crystal & space group & case & experiment & theory & remark & result \\
\hline
trigonal MgZn7S6Se2 & P3m1, no. 156 & - & - & PBEsol+D3(BJ) & - & average electron effective mass 0.15 m_e \\
rock-salt RbBr & Fm-3m & -1% biaxial strain in the (001) plane & - & r2SCAN & - & directionally averaged hole effective mass (harmonic mean) 1.374 m_e \\
stannite Cu2HgSnSe4 & I-42m & - & volume = 24.25 Å³/atom (diffraction) & SevenNet-0 (machine-learned potential) & - & cell volume per atom 25.5 Å³/atom \\
monoclinic GeSi3 & C2/m, no. 12 & ε_[100] = -0.75%, uniaxial & - & PBE & - & strain energy per atom 0.613 meV/atom; tension-positive uniaxial stress -1.214 GPa \\
hexagonal InGaSeTe & P-6m2, no. 187 & - & - & PET-MAD-S 1.6+D3(BJ) (machine-learned potential) & without LO-TO splitting & maximum zone-center phonon frequency (no LO-TO splitting) 294 cm⁻¹ \\
trigonal ScGe2SbTe5 & P3m1, no. 156 & ε_[11-20] = -0.5%, uniaxial & - & PBE0 & - & computed VBM–CBM gap 1.25 eV \\
cubic Na2S & - & -0.5% biaxial strain parallel to (001) & unstrained Na2S (cubic, Fm-3m): density = 1.856 g/cm³ (287 K) & PBE & - & density ρ 1.850 g/cm3; average distance from each atom to its closest neighbor 2.833 Å; min. Na–1NN distance 2.833 Å; longest Na bond length in the first coordination shell 2.833 Å; perpendicular strain ε_⊥ along the (001) normal 0.293 % \\
anatase HfO2 & - & -1% biaxial strain parallel to (001) & unstrained HfO2 (amorphous): band gap = 5.7 eV (electron energy loss spectroscopy) & GW (G0W0@PBE) & - & computed VBM–CBM gap 6.42 eV \\
tetragonal Pb2NbTiO6 & P4mm, no. 99 & - & - & MACE-MPA-0 (machine-learned potential) & - & second-order elastic constant C44 17.60 GPa; VRH Poisson's ratio 0.301; longitudinal acoustic velocity (polycrystalline average) 3.446 km/s; shear sound speed (polycrystalline) 1.840 km/s; Debye characteristic temperature from elastic data 255.1 K \\
rhombohedral MnSnS3 & R3, no. 146 & - & - & HSE06 & - & maximum atom-resolved spin moment 4.392 μB \\
PtPdSi2 & P21/m & -1% biaxial strain in the (001) plane & - & PBEsol & - & longest Si bond length in the first coordination shell 2.787 Å; perpendicular strain ε_⊥ along the (001) normal 1.010 % \\
rhombohedral LaAlO3 & R-3c & at 2 GPa & LaAlO3 (pseudocubic, R-3c) at ambient pressure: a = 3.792 Å (298 K, pseudocubic cell); LaAlO3 (rhombohedral perovskite, R-3c) at ambient pressure: density = 6.51 g/cm³ & PBEsol & - & a-axis lattice constant 5.335 Å; c lattice constant 13.00 Å; density ρ 6.649 g/cm3; average distance from each atom to its closest neighbor 2.010 Å \\
orthorhombic Al2NP & Pmn21, no. 31 & - & - & PBE+D3(BJ) & - & compression modulus 117 GPa \\
monoclinic InGaAl4N6 & Cm, no. 8 & - & - & HSE06@PBE & - & computed VBM–CBM gap 3.50 eV \\
hexagonal FeNbS2Te2 & P-6m2, no. 187 & - & - & rev-vdW-DF2 & - & density of electronic states g(E) within roughly 0.2 eV on either side of the Fermi level 1.096 states/eV per atom; spin polarisation in the vicinity of the Fermi level -10.33 %; maximum atom-resolved spin moment 1.576 μB \\
B2NP & P-6m2 & - & - & rev-vdW-DF2 & - & cell volume per atom 12.3 Å³/atom \\
tetragonal CaFeCoP2 & I-4m2, no. 119 & - & - & PBE & - & density ρ 5.029 g/cm3; average distance from each atom to its closest neighbor 2.373 Å; a-axis lattice constant 3.789 Å; c lattice constant 9.973 Å; average distance from the P site to its 4 nearest neighbors 2.216 Å \\
α-NaS & P-62m & -1% uniaxial strain along [1-100] & - & HSE06@PBE & - & computed direct band gap 2.724 eV \\
hexagonal AlB2 & P6/mmm, no. 191 & -4.5% equibiaxial strain in (0001), other strain components zero & - & PBEsol & - & density of electronic states g(E) within roughly 0.2 eV on either side of the Fermi level 0.123 states/eV per atom; strain energy per atom 77.98 meV/atom; mean biaxial stress (tension positive) -35.60 GPa \\
hexagonal WMo3S8 & P-6m2, no. 187 & +1% equibiaxial strain in (0001), other strain components zero & - & PBE+D3(BJ) & - & average electron effective mass 0.64 m_e \\
orthorhombic ScTa2V & Pmm2, no. 25 & - & - & PET-OMat-S (machine-learned potential) & without LO-TO splitting & maximum zone-center phonon frequency (no LO-TO splitting) 239 cm⁻¹ \\
tetragonal ZrSnS4 & P-4m2, no. 115 & - & - & AM05 & doubtful & density of electronic states g(E) within roughly 0.2 eV on either side of the Fermi level 0.113 states/eV per atom \\
thiogallate-type CdAl2S4 & - & under 2 GPa & - & PBE & - & average electron effective mass 0.27 m_e \\
monoclinic MgZnO2 & C2/m, no. 12 & ε_[001] = -1%, uniaxial & - & rigid-ion Morse (force field) & - & strain energy per atom 0.802 meV/atom; tension-positive uniaxial stress -2.769 GPa \\